Within DFT (PBE), rhombohedral Nb₃N₂ (R3̄m) (ε_biax = +3% in the (0001) plane, all other strains zero) is found to have a N(E) within ~0.2 eV of E_F of 0.519 states/eV per atom, an energy relative to the unstrained structure of 38.24 meV atom⁻¹ and an average in-plane stress (tensile positive) of 15.40 GPa.
A two-dimensional crystal of VFeSe₂Te₂ (constrained to the FeVS₂Te₂ lattice) was studied in MS2 (remark: doubtful), where its N(E) within ~0.2 eV of E_F equals 0.249 states/eV per atom.
Within DFT (PBEsol), cubic Ga₄Sb₃P (P4̄3m) is found to have a N(E) within ~0.2 eV of E_F of 0.020 states/eV per atom, a Voigt–Reuss–Hill shear modulus of 34.13 GPa, an E_VRH of 85.49 GPa, a c11 of 90.36 GPa, a c12 of 41.13 GPa and a c44 of 42.48 GPa.
orthorhombic Au₂Sr₂SiGe (Pmm2) (constrained to the Sr₂Cu₂SiGe lattice) was studied in DFT (PBE), where its N(E) within ~0.2 eV of E_F equals 0.465 states/eV per atom.
Ba (Im-3m) was studied in DFT (PBEsol), where its N(E) within ~0.2 eV of E_F equals 1.234 states/eV per atom, its ⟨v_F⟩ equals 3.662 10⁵ m/s, its intraband plasma frequency ω_p (isotropic average) equals 3.049 eV and its direction-averaged ρλ equals 22.53 10⁻¹⁶ Ω m².
rhombohedral TaGe₂Sb (R3m) was studied in DFT (PBE), where its N(E) within ~0.2 eV of E_F equals 0.575 states/eV per atom and its ⟨v_F⟩ equals 3.601 10⁵ m/s.
Within DFT (PBE), tetragonal Ga₂BAsSb₂ (I4̄m2) (remark: doubtful: the k-mesh, or the interpolation on it, may be too coarse) is found to have a N(E) within ~0.2 eV of E_F of 0.336 states/eV per atom.
fcc Cu was studied in DFT (PBE), where its N(E) within ~0.2 eV of E_F equals 0.309 states/eV per atom, its ⟨v_F⟩ equals 10.77 10⁵ m/s, its Voigt–Reuss–Hill shear modulus equals 51.51 GPa, its E_VRH equals 138.0 GPa, its VRH Poisson's ratio equals 0.340 and its longitudinal acoustic velocity (polycrystalline average) equals 4.925 km/s. Experiment gives it a shear modulus of 46 GPa (298 K, annealed), a Young's modulus of 120 GPa (293 K, soft), a Poisson's ratio of 0.35 (fcc, 293 K) and a longitudinal speed of sound of 5.01 km/s (298 K).
Within RPBE, orthorhombic Sn₅ZnP₂BiAs (Amm2) is found to have a N(E) within ~0.2 eV of E_F of 0.431 states/eV per atom.
cubic MgCd (Pm3̄m) was studied in SCAN, where its N(E) within ~0.2 eV of E_F equals 0.304 states/eV per atom and its ⟨v_F⟩ equals 13.12 10⁵ m/s.
Within rVV10, 1T-TaSe2 (P-3m1) is found to have a N(E) within ~0.2 eV of E_F of 0.557 states/eV per atom, a Voigt–Reuss–Hill shear modulus of 27.30 GPa, an E_VRH of 67.60 GPa, a c11 of 127.5 GPa, a c12 of 24.17 GPa and a c13 of 16.72 GPa.
monoclinic NiPtCo₂ (C2/m) was studied in DFT (PBE), where its N(E) within ~0.2 eV of E_F equals 1.026 states/eV per atom, its ⟨v_F⟩ equals 3.047 10⁵ m/s, its spin polarization near the Fermi level equals -67.05 % and its largest local spin magnetic moment μ_spin equals 1.805 μ_B.
ZrTiSi2 (Pmn21) (+3% uniaxial strain along [100], other dimensions held) was studied in DFT (PBE), where its N(E) within ~0.2 eV of E_F equals 0.307 states/eV per atom, its energy relative to the unstrained structure equals 10.47 meV atom⁻¹ and its uniaxial stress (tension positive) equals 6.828 GPa.
hexagonal InAu₂ (P6₃/mmc) was studied in DFT-LDA, where its N(E) within ~0.2 eV of E_F equals 0.269 states/eV per atom.
Within rev-vdW-DF2, trigonal AlBCSe (P3m1) is found to have a N(E) within ~0.2 eV of E_F of 0.251 states/eV per atom and a ⟨v_F⟩ of 9.511 10⁵ m/s.
Within vdW-DF2, YTiO3 (Pm-3m) is found to have a N(E) within ~0.2 eV of E_F of 0.409 states/eV per atom.
layered perovskite MoSr₂O₄ (I4/mmm) ([110] axis strained by +2.4%, remaining dimensions unchanged) was studied in WC, where its N(E) within ~0.2 eV of E_F equals 0.404 states/eV per atom.
orthorhombic ReB₄ (Immm) was studied in DFT (PBEsol), where its N(E) within ~0.2 eV of E_F equals 0.210 states/eV per atom.
Within r2SCAN meta-GGA, rhombohedral Ga₅N₄As (R3m) is found to have a N(E) within ~0.2 eV of E_F of 0.149 states/eV per atom.
delta-WN was studied in DFT (PBEsol), where its N(E) within ~0.2 eV of E_F equals 0.491 states/eV per atom and its ⟨v_F⟩ equals 7.295 10⁵ m/s.
orthorhombic MoRu₃ (Pmmm) was studied in DFT (PBE), where its N(E) within ~0.2 eV of E_F equals 0.962 states/eV per atom.
B11 AgTi (P4/nmm) was studied in WC (remark: doubtful), where its N(E) within ~0.2 eV of E_F equals 0.499 states/eV per atom and its ⟨v_F⟩ equals 3.594 10⁵ m/s.
Within DFT (PBE), orthorhombic Fe₂Mo₂NbSc (Imm2) (ε_[010] = -1%, uniaxial) is found to have a N(E) within ~0.2 eV of E_F of 1.108 states/eV per atom, an energy relative to the unstrained structure of 1.265 meV atom⁻¹ and a uniaxial stress (tension positive) of -2.310 GPa.
Cs4Sb3Br3 (Cm) was studied in DFT (PBE), where its N(E) within ~0.2 eV of E_F equals 0.655 states/eV per atom.
Within revPBE+D3(BJ), orthorhombic Pb₄C₃Ge (Amm2) (ε_[001] = -1%, uniaxial) is found to have a N(E) within ~0.2 eV of E_F of 0.164 states/eV per atom.
tetragonal HfTaC₂ (P4/mmm) (pressure: 5 GPa) was studied in LAK, where its N(E) within ~0.2 eV of E_F equals 0.230 states/eV per atom and its ⟨v_F⟩ equals 9.151 10⁵ m/s.
A15 SnNb₃ was studied in DFT (PBE), where its N(E) within ~0.2 eV of E_F equals 1.479 states/eV per atom.
Within rev-vdW-DF2, CoSnH3 (Cmcm) (at 4 GPa) is found to have a N(E) within ~0.2 eV of E_F of 0.384 states/eV per atom.
cubic NiGe (P2₁3) was studied in DFT (PBE), where its N(E) within ~0.2 eV of E_F equals 0.387 states/eV per atom.
Within DFT (PBE), SiPb (I-4m2) is found to have a N(E) within ~0.2 eV of E_F of 0.480 states/eV per atom and a ⟨v_F⟩ of 11.68 10⁵ m/s.
cubic CuSe (F4̄3m) was studied in PBEsol+D3(BJ), where its N(E) within ~0.2 eV of E_F equals 0.780 states/eV per atom and its ⟨v_F⟩ equals 5.452 10⁵ m/s.
rhombohedral FeLaO₃ (R3̄c) was studied in DFT (PBEsol), where its N(E) within ~0.2 eV of E_F equals 0.546 states/eV per atom, its spin polarization near the Fermi level equals -63.89 % and its largest local spin magnetic moment μ_spin equals 2.548 μ_B. In experiments on FeLaO3 (Pnma), the ordered moment is 4.4 μB (for Fe, 110 K, neutron powder diffraction).